Formula, Space group, Case, Method, Remark, Total magnetic moment per atom [Bohr magnetons per atom], expt.
Na2Co3F8, R-3m, -, rev-vdW-DF2, -, 0.7, -
Fe4Ni, Fmmm, -, GGA-PBEsol, -, 1.9, Fe0.8Ni0.2 (alloy): saturation moment per atom 2.22 μB
VTiSi, F-43m, -, DFT-LDA, -, 1.0, -
FeCoNi, I4mm, under an applied pressure of 8 GPa, GGA-PBEsol, -, 1.6, "Fe0.3333Co0.3333Ni0.3333 (alloy, Fm-3m) at ambient pressure: saturation moment per atom 1.7 μB (5 K, SQUID magnetometry)"
EuTa2Nb4O16, Amm2, -, PBE+U, -, 0.3, -
Ga2MnSi, Fm-3m, on the lattice of Ni2MnSi, GGA-PBE, -, 0.1, -
VOCl, Pmmn, biaxially strained by +2.25% in the (001) plane, DFT-LDA, doubtful: it relaxed to a cell whose proportions differ from the given one's by over 8%, 0.7, -
LiSrMn2F8, I422, -, PBE+U, -, 0.0, -
Mn2SnS4, Cmmm, +2.4% biaxial strain in the (001) plane, WC, -, 0.0, -
Fe3CoB4, Pm, -, WC, -, 0.4, -
triclinic KGdMo2O8, -, -, PBE+U, -, 0.6, -
V12AlSn3, Pmmm, -, GGA-PBE, -, 0.0, -
CrNiTe2, P-3m1, -, r²SCAN, doubtful, 0.6, -
NaLiCo2O3, P212121, -, PBE+U, -, 0.0, -
Cs2NaMnF6, Fm-3m, -, r²SCAN, -, 0.4, -
HfVCSi, R3m, under an applied pressure of 5 GPa, GGA-PBEsol, -, 0.1, -
BiRuO3, R3m, -, GGA-PBEsol, -, 0.1, -
CaCoO3, Pm-3m, -, r²SCAN, doubtful, 0.5, -
TiCo2Al, P4/mmm, -, RPBE, -, 0.2, TiCo2Al (Heusler): saturation moment per atom 0.185 μB
CdI2-type FeBr2, -, uniaxial strain ε = -2% along [11-20], DFT-LDA, -, 1.3, "unstrained FeBr2 (P-3m1): saturation moment per atom 1.416 μB (in a saturating field, 4.2 K, magnetization above the metamagnetic transition at 3.15 T)"
RhCo, P-6m2, -, PW91, -, 0.9, -
tolbachite (CuCl2), -, -, rev-vdW-DF2, -, 0.3, -
TaMnB2, Amm2, on the lattice of VMnB2, GGA-PBE, -, 0.3, -
CsCo2F5, Imma, -, PBE+U, -, 0.0, -